DFT results

CsFeF4 (P4/mbm) / r2SCAN+rVV10 / formation energy: -2.9 eV per atom
LiLuSn (F-43m, #216), spin-restricted / r2SCAN / formation energy: -0.4 eV per atom
TiMoNi2B2 (Pmn2_1, #31) / r2SCAN / formation energy: -0.6 eV per atom
paraelectric antimony sulfoiodide (Pnma, #62) / rev-vdW-DF2 / formation energy: -0.4 eV per atom [observed: SbSI (phase not stated): formation enthalpy = -25.4 kcal/mol (vapour pressure measurement)]
MnCr4VS8 (P2/m) / r2SCAN / formation energy: -1.1 eV per atom
Pu2RuHg (P4/mmm, #123) / PBE / formation energy: -0.2 eV per atom
Cs2KOsO6 (P-42_1m, #113) / r2SCAN / formation energy: -1.4 eV per atom
CaCuAs (P6_3/mmc, #194) / HSE06 / formation energy: -0.9 eV per atom
BaAs (Pnma, #62) / PBE / formation energy: -0.9 eV per atom
BiZnO2Cl (P4mm, #99) / r2SCAN+rVV10 / formation energy: -1.5 eV per atom
L12 ScPd3 / PBE / formation energy: -0.8 eV per atom
MgV3O6 (R3) / r2SCAN / formation energy: -2.7 eV per atom
Eu8Cl15F (P2_1/m, #11) / r2SCAN+rVV10 / formation energy: -2.9 eV per atom
CuInF6 (P4_2nm, #102) / HSE06 / formation energy: -2.0 eV per atom
Li5Fe3O8 (P2/m, #10) / r2SCAN / formation energy: -1.9 eV per atom
AgSi2P3 (Imm2) / r2SCAN / formation energy: -0.2 eV per atom
Na2FeF4 (Pbam, #55) / r2SCAN+U / formation energy: -2.8 eV per atom
LaCoO3 (lanthanum cobaltite) (Pm-3m, #221) / r2SCAN+U / formation energy: -2.5 eV per atom [observed: LaCoO3 (R-3c): formation enthalpy = -1232 kJ/mol (powder, 298.15 K, acid solution calorimetry)]
Nb2PdB6 (P6/mmm, #191) / r2SCAN / formation energy: -0.4 eV per atom
Co2BeSi2 (P-3m1, #164) / r2SCAN / formation energy: -0.4 eV per atom
BaHg2Sn2 (I4/mmm, #139) / r2SCAN / formation energy: -0.4 eV per atom
half-Heusler TaFeSb (F-43m) / PBE / formation energy: -0.3 eV per atom
La2Os2I (P6_3/mmc, #194) / r2SCAN+rVV10 / formation energy: -0.7 eV per atom
LaNi2AsN (Cmcm, #63) / r2SCAN / formation energy: -0.8 eV per atom
AgBrCl4 (C2/c, #15) / PBE / formation energy: -0.2 eV per atom
RbCoO2 (P2_1/c, #14) / r2SCAN+U / formation energy: -1.4 eV per atom
LiFe3O5 (P21) / r2SCAN+U / formation energy: -1.7 eV per atom
Sr2As2O3Se2 (C2/c, #15) / r2SCAN / formation energy: -1.7 eV per atom
LiTiN2 (I-42d, #122) / r2SCAN / formation energy: -0.8 eV per atom
Sr2U2O7 (Pm, #6) / r2SCAN+U / formation energy: -3.5 eV per atom
CsZnN (Cmcm, #63) / r2SCAN / formation energy: -0.1 eV per atom
KLu2F7 (Cmmm) / r2SCAN / formation energy: -4.1 eV per atom